According to HSE06, KLaHf$_{2}$O$_{6}$ (space group R32) has a calculated band gap of 5.4 eV.
At the r2SCAN level, NiV$_{2}$S$_{4}$ (space group C2/m) shows an energy of formation of -1.0 eV/atom.
According to HSE06, BiCuSBr$_{2}$ (space group Cmcm) has a calculated band gap of 1.2 eV.
According to HSE06+D3, beta-PbO has an energy of formation of -1.0 eV/atom. Measurements on PbO (Pbcm) find a formation enthalpy of -217.3 kJ/mol (massicot, 298 K).
At the r2SCAN level, Ag2RaGeS4 (space group I-42m) shows a net moment of 0.0 μB/atom.
At the a learned potential, harmonic, on a structure that the potential relaxed and DFT didn't level, BaBiTeS$_{2}$ (space group C2) shows a lowest optical phonon at Γ (negative if imaginary) by a learned potential of 22 cm⁻¹, a highest phonon at Γ without the LO shift by a learned potential of 422 cm⁻¹, a lowest phonon among the waves that double the cell (negative if imaginary) by a learned potential of 10 cm⁻¹, a most imaginary phonon (negative, or 0 if there is none) by a learned potential of 0 cm⁻¹, a top of the phonon spectrum by a learned potential of 431 cm⁻¹ and a mean phonon frequency by a learned potential of 132 cm⁻¹.
According to r2SCAN+U+rVV10, TlNiO$_{3}$ (space group R3) has a density of 9.65 g/cm³.
At the r2SCAN level, Li$_{2}$PaF$_{7}$ (space group R3m) shows a volume of 20 Å³/atom.
According to r2SCAN, Ba$_{2}$SrWO$_{6}$ (space group Fm$\bar{3}$m) has a shear modulus of 46 GPa and a Young's modulus of 121 GPa.
According to r2SCAN, CsK$_{2}$Cd$_{3}$P$_{3}$ (space group P6$_{3}$/mcm) has a net moment of 0.0 μB/atom.
At the r2SCAN+rVV10 level, NaVAs (space group P4/nmm) shows a largest atomic moment of 1.50 μB, a magnetisation of 0.00 T, a size of the spin polarisation at Fermi level of 0.0 % and a lead of parallel spins over the best other order of -134 meV per magnetic atom.
At the GW (G0W0@r2SCAN) level, matlockite-type CaBrF (start: r²SCAN) shows a calculated band gap of 8.1 eV.
According to HSE06, Ga4Se5S (space group P1) has a calculated least direct gap of 2.18 eV.
At the DD-r2SCANH with spin-orbit coupling level, Ag$_{2}$TeS$_{3}$ (space group Cc) shows a calculated band gap of 2.2 eV.
According to r2SCAN, Rh$_{5}$Ga$_{2}$Sn (space group Pbam) has a net moment of 0.0 μB/atom.
According to r2SCAN+U, HgVCl3 (space group P63/mmc) has a largest atomic moment of 1.78 μB and a magnetisation of 0.00 T.
At the r2SCAN level, BaHgSiTe$_{4}$ (space group I222) shows a density of 5.68 g/cm³, an energy above competing phases of 1 meV/atom and a cohesive energy of 3.04 eV/atom.
At the G0W0 with spin-orbit coupling level, Li$_{2}$PdO$_{3}$ (space group C2/m) shows a calculated band gap of 3.1 eV. In experiments on it, the band gap is 2.29 eV (UV-vis diffuse reflectance).
At the r2SCAN+rVV10 level, NaZr$_{3}$Se$_{6}$ (space group R$\bar{3}$) shows a density of 4.86 g/cm³, an energy above competing phases of -1 meV/atom, a cohesive energy of 5.10 eV/atom and a states at Fermi level of 0.35 per eV per atom.
According to PBE, BeC$_{2}$O (space group P$\bar{6}$m2) has a net moment of 0.0 μB/atom.
According to r2SCAN, V$_{3}$Mo$_{2}$O$_{12}$ (space group P$\bar{1}$) has a volume of 12 Å³/atom.
At the HSE06 level, LaTh$_{2}$PS$_{4}$ (space group Pna2$_{1}$) shows a calculated band gap of 1.3 eV.
According to r2SCAN, LiTbS$_{2}$ (space group R$\bar{3}$m) (remark: 4f moments left out) has a net moment of 0.0 μB/atom.
At the r2SCAN+U level, FeTiNbO$_{6}$ (space group Pna2$_{1}$) shows a net moment of 0.0 μB/atom.